DFT results

* Sr2PtSO6 (space group I4/m): MS2 computed direct gap Eg,dir 2.009 eV
* Si₉C (space group Cm), lattice fixed to that of Ge₉C: DFT (PBEsol) (remark: doubtful) density of states N(E) averaged over approximately EF ± 0.2 eV 0.032 states/eV per atom
* SbTaAs₂Cl₂ (space group P3m1): DFT (LDA) (remark: doubtful: it includes the strain energy of another functional's geometry) formation energy per atom -0.41 eV/atom
* FeSeS (space group Pmn21): DFT (PBEsol) (remark: without LO-TO splitting) highest Γ-point phonon frequency 413 1/cm
* Li2NiW2O8 (space group P-1): DFT (PBE) net magnetization 0.15 μB per atom
* magnesium titanate (MgTiO₃) (space group P4mm): DFT (r2SCAN) (remark: doubtful) direction-averaged hole mass mh (harmonic mean) 1.416 mₑ
* chalcopyrite zinc germanium phosphide (space group I4̄2d): DFT (r2SCAN) electron band mass 0.36 mₑ
* ScVSe₂Te₂ (space group P6̄m2): DFT (LDA) computed band gap Eg 0.00 eV
* W8SiCN6 (space group Fmm2), -1% uniaxial strain along [100]: DFT (PBEsol) volume 10.7 Å^3/atom
* tetrataenite (NiFe): EAM (force field) volume 11.3 Å^3/atom; vs lab value: volume = 11.49 Å³/atom (diffraction)
* TiPS3, sheet: DFT (r2SCAN) (remark: doubtful) work function φ 4.13 eV
* zinc-blende CdTe (space group F-43m), +1.2% biaxial strain in the (001) plane: DFT (PBE) volume 36.5 Å^3/atom; vs lab value: unstrained CdTe (F-43m): volume = 34.01 Å³/atom (diffraction)
* PbGeCO (space group R3m): SevenNet-0 (machine-learned potential) (remark: without LO-TO splitting) highest Γ-point phonon frequency 592 1/cm
* half-Heusler lithium zinc phosphide, [001] axis strained uniaxially by -0.5%: HSE06@PBE computed band gap Eg 1.88 eV; vs lab value: unstrained LiZnP (F-43m): band gap = 2.04 eV (direct)
* Ge₂SbPTe₅ (space group P3m1): rSCAN (remark: doubtful: it includes the strain energy of another functional's geometry) formation energy per atom 0.04 eV/atom
* indium aluminum oxide (InAlO₃) (space group R3m): MACE-MPA-0+D3(BJ) (machine-learned potential) volume 11.5 Å^3/atom
* Ga6PAs2Sb3 (space group Pm): PET-OMat-S (machine-learned potential) (remark: without LO-TO splitting) highest Γ-point phonon frequency 327 1/cm
* sodium copper iodide (Na₃CuI₄) (space group R3̄m), pressure: 2 GPa: DFT (PBE) relative change in volume ΔV/V0 -7.876 %
* niobium molybdenum sulfide (NbMoS₄) (space group P6̄m2), [11̄00] axis strained uniaxially by -1%: PBE+D3(BJ) volume 17.8 Å^3/atom
* H4NF (space group P63mc), +2.25% shear strain between [1-100] and [0001]: DFT (PBE) (remark: without LO-TO splitting) highest Γ-point phonon frequency 3084 1/cm; vs lab value: unstrained H4NF (P63mc): highest zone-centre phonon = 2876 cm⁻¹ (powder, Raman spectroscopy)
* tungsten molybdenum sulfide (W₃MoS₈) (space group P6̄m2), -4.5% isotropic strain within the (0001) plane: PBE+D3(BJ) volume 16.1 Å^3/atom
* cadmium zinc telluride (CdZnTe₂) (space group P3m1): r2SCAN+D3(BJ) C33 91.30 GPa, C44 15.09 GPa, polycrystalline Poisson's ratio ν (Hill average) 0.324, longitudinal wave velocity of the polycrystalline aggregate 3.481 km s⁻¹, isotropic aggregate VS 1.774 km s⁻¹, Debye temperature from elastic constants 188.4 K
* tin monoxide (SnO) (space group Pmn2₁), +1% isotropic strain within the (010) plane: PBE+D3(BJ) (remark: without LO-TO splitting) highest Γ-point phonon frequency 466 1/cm
* Mo-Al compound MoAl (space group Cmmm), [100] axis strained uniaxially by +4.5%: DFT (r2SCAN) (remark: without LO-TO splitting) highest Γ-point phonon frequency 359 1/cm